Computed values

MgGeSe2 (space group P63mc, No. 186), using the MgGeS2 cell parameters
functional: HSE06 hybrid DFT
calculated smallest direct gap: 2.614 eV

2H-lead iodide (space group P-3m1, No. 164)
functional: rev-vdW-DF2
remark: without LO-TO splitting
top zone-centre optical mode: 111 cm^-1
measured: PbI2 (P-3m1): highest zone-centre phonon = 93.97 cm⁻¹ (film, Raman spectroscopy)

RhCu3 (space group Immm, No. 71)
functional: r²SCAN+rVV10
mean atomic volume: 12 A^3/atom

Nb3Ta (space group Fm-3m)
functional: DFT-LDA
lowest zone-centre optic mode frequency (negative when imaginary): 148.0 cm^-1

TiCu4Te2S2 (space group Fmm2, No. 42)
functional: BLYP
mean atomic volume: 23 A^3/atom

GaRhIrTi (space group I-4m2, No. 119)
functional: AM05
density of states within about 0.2 eV of the Fermi energy: 0.266 states/eV per atom
average band velocity magnitude at EF: 6.710 10⁵ m/s

LaBa3 (space group P4/mmm, No. 123)
functional: WC
E_f: 0.1 eV atom⁻¹

Pd3Ru (space group Pm-3m, No. 221)
functional: PET-OMat-S (machine-learned potential)
Hill shear modulus: 75.87 GPa
aggregate Young's modulus Y (VRH): 199.4 GPa
C11: 245.2 GPa
C12: 146.1 GPa
C44: 100.9 GPa
Poisson's ratio (Voigt–Reuss–Hill average): 0.314

MoWSe2S2 (space group P1, No. 1)
functional: DFT-LDA
directional harmonic mean hole mass ⟨1/mh*⟩⁻¹: 0.845 m0

Au3Zn (space group Pm-3m, No. 221)
functional: HSE06 hybrid DFT
E_f: -0.1 eV atom⁻¹

SnLa2SrO6 (space group R3, No. 146), at p = 4 GPa
functional: Hartree-Fock
calculated smallest direct gap: 13.97 eV

γ′-trinickel aluminide, ε_[001] = +1%, uniaxial
functional: r2SCAN meta-GGA
magnetic moment per atom: 0.2 μB/atom
measured: unstrained Ni3Al (L12, Pm-3m): saturation moment per atom = 0.0575 μB

Sn5S2Te3 (space group Cm, No. 8)
functional: DFT-LDA
Hill shear modulus: 25.64 GPa
aggregate Young's modulus Y (VRH): 64.17 GPa
Poisson's ratio (Voigt–Reuss–Hill average): 0.251
polycrystalline P-wave velocity: 3.506 km/s
aggregate shear-wave velocity VS: 2.021 km/s
ΘD (elastic): 221.3 K

AlScYN3 (space group P3m1, No. 156), ε_[1-100] = +0.8%, uniaxial
functional: DFT (PBEsol)
remark: without LO-TO splitting
top zone-centre optical mode: 658 cm^-1

TiMg2GeO6 (space group R3, No. 146)
functional: DFT (PBEsol)
directional harmonic mean hole mass ⟨1/mh*⟩⁻¹: 1.541 m0
Hill shear modulus: 90.04 GPa
aggregate Young's modulus Y (VRH): 230.7 GPa
highest Γ-point phonon frequency of the simulation cell: 693.9 cm^-1
MgTiO3–MgGeO3 mixing energy (R-3 endmembers as reference): 25.17 meV atom⁻¹
Poisson's ratio (Voigt–Reuss–Hill average): 0.281

NiO2F2 (space group P-1)
functional: PBEsol+SOC
calculated band gap: 0.7 eV